Simulation summary

crystal & symmetry & system & method & result & experimental value \\
\hline
Cd5SSe4 (100) surface & Immm, no. 71 & film thickness 7.9 Å & r2SCAN & E_vac − E_CBM 4.82 eV & - \\
MgLa2GeO6 & R-3 & Fe substituting for Mg, 1 in 4 & r2SCAN+rVV10 & energy of substitution 3.77 eV & - \\
Ag2GeSe4Zn & C2, no. 5 & - & HSE06 & theoretical band-gap energy 1.31 eV & - \\
In2SeTe (11-20) surface & R-3m, no. 166 & film thickness 6.4 Å & HSE06 & DOS near EF (about ±0.2 eV) 0.281 states/eV per atom & - \\
Cu2NiRu (11-20) surface & R3m, no. 160 & film thickness 6.4 Å & PBEsol & surface formation energy 2.41 J/m² & - \\
zirconium diselenide & R-3m, no. 166 & two-dimensional (2D) nanosheet, 1 monolayer & HSE06+D3 & IP 6.18 eV & ZrSe2 (P-3m1): ionisation energy 6.12 eV (single crystal, (001) face, photoemission) \\
P3Pu4Sb & Pm-3m, no. 221 & - & HSE06 & theoretical band-gap energy 0.00 eV & - \\
CrMn2Si (110) surface & Fm-3m, no. 225 & film thickness 9.8 Å & SevenNet-l3i5 (machine-learned potential) & surface formation energy 2.25 J/m² & - \\